DFT results

At the MACE-MPA-0+D3(BJ) (machine-learned potential) level, Sc2Se2Te (space group #71) (at 2 GPa) shows an atomic volume of 24.3 Å³/atom.

At the OFR2 level, intermetallic Mg5GaSn (space group #123) shows an atomic volume of 21.4 Å³/atom.

According to r2SCAN meta-GGA, Ca2In4S5O3 (space group #8) has a directionally averaged hole effective mass (harmonic mean) of 0.740 m₀ and an ω_max(Γ) of the simulation cell of 477.8 cm-1.

According to r2SCAN meta-GGA, SrCu (space group R-3m) has a ρ × λ parallel to the c axis of 19.25 10⁻¹⁶ Ω m².

According to rigid-ion Morse (force field), calcium zinc oxide (Ca2ZnO3) (space group #62) has an atomic volume of 12.5 Å³/atom.

At the PET-OMat-S (machine-learned potential) level, intermetallic TaNbAgNi (space group #99) shows a formation energy per atom of 0.07 eV per atom.

At the PBEsol+DMFT level, nickel tin antimonide (NiSnSb) (space group #166) shows a maximum PM-phase persistent d-shell moment of 0.056 μB, a maximum instantaneous local moment of a d shell of 0.959 μB and a ratio of the quasiparticle effective mass to the band mass of 1.141.

At the HSE06 hybrid DFT level, gold magnesium gallium oxide (AuMg2GaO4) (space group #121) shows a calculated energy gap of 1.27 eV.

At the DFT-LDA level, 3R-MoSe2 (+1.5% [1-100] uniaxial strain, lateral dimensions fixed) shows a min. optical phonon freq. at Γ (imag. as negative) of 166.1 cm-1.

According to DFT (PBEsol), Pd2AuSbSn (space group #156) has a direction-averaged Drude plasma frequency of 5.381 eV, a free-carrier plasma energy in the ab plane of 5.529 eV, a free-carrier plasma energy in the c direction of 5.071 eV, a direction-averaged ρλ of 12.80 10⁻¹⁶ Ω m², a bulk resistivity × MFP, basal plane of 12.33 10⁻¹⁶ Ω m² and a ρ × λ parallel to the c axis of 13.87 10⁻¹⁶ Ω m².

According to PET-OMAD-S (machine-learned potential), lanthanum ruthenium gallium carbide (LaRu2Ga2C) (space group #123) has a stiffness matrix element C44 of 61.96 GPa, a Hill-averaged Poisson ratio of 0.268, an isotropic aggregate VP of 5.387 km s⁻¹, a vt (polycrystal) of 3.033 km s⁻¹ and an elastic-constant Debye temperature TD of 401.6 K.

At the HSE06 hybrid DFT level, intermetallic ScPt5Al2 (space group #139) (cell parameters taken from YPt5Al2) shows a min. optical phonon freq. at Γ (imag. as negative) of 67.48 cm-1.

According to HSE06 hybrid DFT, CaYCo2Ge2 (space group P-3m1) has a stiffness matrix element C33 of 86.05 GPa, a stiffness matrix element C44 of 45.00 GPa, a Hill-averaged Poisson ratio of 0.301, an isotropic aggregate VP of 4.880 km s⁻¹, a vt (polycrystal) of 2.605 km s⁻¹ and an elastic-constant Debye temperature TD of 326.9 K.

According to r2SCAN meta-GGA, GeS2 (space group #122) (at 6 GPa) has a calculated lowest direct band-gap energy E_dir of 2.745 eV.

According to r²SCAN+D4+SOC, CsRbCd2P2 (space group P4mm) (+1.6% biaxial strain in the (001) plane) has an atomic volume of 29.0 Å³/atom.

At the rev-vdW-DF2 level, barium gold lead telluride (BaAu2PbTe4) (space group #23) (remark: without LO-TO splitting) shows a highest Γ-point phonon frequency of 164 cm-1.

According to DFT (PBEsol), intermetallic V4GaSn (space group #123) (cell parameters taken from V4GaGe) has a min. optical phonon freq. at Γ (imag. as negative) of 129.5 cm-1.

According to r2SCAN meta-GGA, cesium calcium phosphide (CsCaP) (space group #129) (at 4 GPa) has a min. optical phonon freq. at Γ (imag. as negative) of 61.30 cm-1, an average high-frequency dielectric constant of 5.496 and a mean long-wavelength refractive index of 2.344.

At the Stillinger-Weber (force field) level, CdHg5S2Se4 (space group #1) (+0.5% equibiaxial strain in (001)) (remark: without LO-TO splitting) shows a highest Γ-point phonon frequency of 342 cm-1.

At the RS-DDH level, CaB2SiO6 (space group #148) (-1% equibiaxial strain in (11-20)) shows a calculated energy gap of 9.42 eV.

According to r2SCAN meta-GGA, cadmium zinc selenide (CdZn3Se4) (space group #215) has an isotropic average of the lattice thermal conductivity tensor at room temperature of 8.617 W m-1 K-1 and an orientation-averaged phonon thermal conductivity at room temperature for isotopically pure material of 8.891 W m-1 K-1.

At the r2SCAN meta-GGA level, B1 TaC shows an atomic volume of 11.1 Å³/atom. Measurements on TaC (Fm-3m) find a volume of 11.04 Å³/atom (diffraction).

At the r2SCAN meta-GGA level, NbTiZnIn (space group P4mm) shows an atomic volume of 17.3 Å³/atom.

At the DFT (PBEsol) level, Tl2ZrCl4I2 (space group #12) shows an effective mass of electrons of 1.51 m₀.